Computed values

According to r2SCAN, TiTa2VC3 [R3m] has a volume per atom of 12 Å³/atom.
According to r2SCAN, SrSiNbVO₈ [P3] has a volume per atom of 14 Å³/atom.
At the r2SCAN level, CoGe₄ [P3₁21] shows a volume per atom of 16 Å³/atom.
According to LDA, Sn₄C₂AsSe [P-6m2] has a volume per atom of 19 Å³/atom.
At the vdW-DF level, SrPtP₆ [C2/m] shows a volume per atom of 23 Å³/atom.
According to r2SCAN, LaAu₂CuGa₂ [P-3m1] has a volume per atom of 20 Å³/atom.
At the MACE-MPA-0 (machine-learned potential) level, SrScFe₄Ge₄ [C2/m] shows a volume per atom of 16 Å³/atom.
According to r2SCAN, AlBiO3 [C2/m] (-2% biaxial strain in the (001) plane) has a volume per atom of 12 Å³/atom.
According to r2SCAN, Sc₄CdCu₂Zn [R-3m] has a volume per atom of 19 Å³/atom.
At the MACE-MPA-0 (machine-learned potential) level, TiNbRu₂Co₂ [Imm2] (+1.5% (010) biaxial strain) shows a volume per atom of 14 Å³/atom.
According to PBEsol, LaCu₄Sn₂ [I4/mcm] has a volume per atom of 18 Å³/atom.
According to rVV10, C₄H₅N₃Se₅ [P-1] (remark: doubtful: the cell isn't fully relaxed) has a volume per atom of 16 Å³/atom.
At the PET-OMat-S (machine-learned potential) level, NpAsS [P4/nmm] (+1% (001) biaxial strain) shows a volume per atom of 20 Å³/atom.
At the rigid-ion Morse (force field) level, CuCrO2 [P63/mmc] shows a volume per atom of 11 Å³/atom. As measured, CuCrO2 (P63/mmc) has a volume of 10.92 Å³/atom (diffraction).
According to PBEsol, Pb2Si2CGe3 [Cmm2] has a volume per atom of 23 Å³/atom.
At the MACE-MPA-0 (machine-learned potential) level, CoCu₂Al₃ [P-3m1] shows a volume per atom of 13 Å³/atom.
According to PBEsol, IrPd₅Ni₆ [Pmm2] has a volume per atom of 13 Å³/atom.
According to LDA, CuBr₂ [Pa-3] (remark: doubtful) has a volume per atom of 20 Å³/atom. As measured, CuBr2 (C2/m) has a volume of 25.58 Å³/atom (293 K, diffraction).
According to PBEsol, CrWTiHf2N5 [Imm2] has a volume per atom of 10 Å³/atom.
At the r2SCAN level, Cd₃Zn₃SeTe₅ [P2/m] (under 4.5 GPa pressure) shows a volume per atom of 24 Å³/atom.
According to PET-OMat-S (machine-learned potential), Hf2PbC [P63/mmc] has a volume per atom of 18 Å³/atom.
At the SevenNet-0 (machine-learned potential) level, hcp Hf [P6₃/mmc] shows a volume per atom of 22 Å³/atom. Experiment gives it a volume of 22.35 Å³/atom (diffraction).
At the LDA level, cubic CaSiO₃ perovskite [Pm-3m] shows a volume per atom of 9 Å³/atom. When CaSiO3 (P-1) is measured, the volume is 13.36 Å³/atom (diffraction).
At the MS-PBEl level, ZnAl₂O₄ [P-42m] shows a volume per atom of 12 Å³/atom. When ZnAl2O4 (Fd-3m) is measured, the volume is 9.44 Å³/atom (diffraction).
According to PET-OMat-S (machine-learned potential), RbYbSe2 [P63/mmc] has a volume per atom of 30 Å³/atom.
According to optB88-vdW, VRh [P4/mmm] has a volume per atom of 14 Å³/atom. Experiment gives it a volume of 13.58 Å³/atom (diffraction).
According to PET-OMat-S (machine-learned potential), Mg₂Co₅O₇ [Imm2] has a volume per atom of 12 Å³/atom.
At the optB88-vdW level, W₂Ru₅Cu [Amm2] shows a volume per atom of 14 Å³/atom.
According to vdW-DF-C09, SrIr₂Si₂ [I4/mmm] (-1.5% [100] uniaxial strain) has a volume per atom of 17 Å³/atom.
At the r²SCAN+D3(BJ) level, Bi₃S₄ [R-3m] shows a volume per atom of 26 Å³/atom.
According to MACE-MPA-0 (machine-learned potential), Ca₃MgC₆ [Pm] (remark: doubtful: it relaxed to a cell whose proportions differ from the given one's by over 8%) has a volume per atom of 15 Å³/atom.
According to r²SCAN+rVV10, 2H-WTe2 [P63/mmc] (at 2 GPa) has a volume per atom of 25 Å³/atom.